CsKSc2I6 in P-6 by r2SCAN+rVV10 => cell volume per atom 38.6 Å³ per atom
ClO2F in P2_12_12_1 by diffusion Monte Carlo on cohesion (with LDA's fixed nodes, against r2SCAN+rVV10) => DMC correction to the cohesive energy -0.30 eV atom⁻¹
Cs5PtAu3 in Aea2 by r²SCAN => net magnetization 0.00 μB/atom
Ta3Co2Ni4Ga3 in I4/mmm, spin polarization neglected by r²SCAN => bulk modulus 218 GPa
Fe3O2(BO3) ludwigite in Pbam by r2SCAN+U (remark: the magnetic order is undecided) => site magnetic moment (max.) 3.98 μB [experiment: Fe3O2(BO3) (low-temperature charge-ordered ludwigite, doubled c, Pnma): ordered moment = 3.9 μB (for Fe, 10 K, neutron powder diffraction)]
NaCuV2Cl6 in R3 by r2SCAN+U => energy of antiparallel relative to parallel spins with identical cell and atomic positions -9.3 meV per magnetic atom, change in ferromagnetic stabilization energy per 1% increase in volume 0.17 meV per magnetic atom, relative volume excess of the ferromagnetic state over the antiparallel spin state 0.11 %, ferromagnetic moment size normalised to that in the antiparallel configuration 1.01, magnitude of the shift in the ferromagnetic stabilization energy relative to antiparallel order for a 1% larger cell volume 0.17 meV per magnetic atom, absolute volumetric strain at which the two magnetic states would have equal energy 45.0 %
Mo2Mn3Si in P6_3/mmc by r²SCAN => net magnetization 0.00 μB/atom
Cs2AuTlGe4 in Pmmn by r2SCAN+rVV10 => formation energy per atom -0.14 eV atom⁻¹
SrCaPb in R-3m by r²SCAN => net magnetization 0.00 μB/atom
MnCrO2 in C2/c, transition: Curie by PBE force theorem, Monte Carlo => Curie temperature from the magnetic force theorem 531 K
NaZr2S4 in R-3m by r2SCAN+rVV10 => cell volume per atom 20.9 Å³ per atom
ErFe4P2 in P4_2/mnm, spin polarization neglected by r²SCAN => D_calc 8.82 g/cc, density of states at the Fermi level 1.238 per eV per atom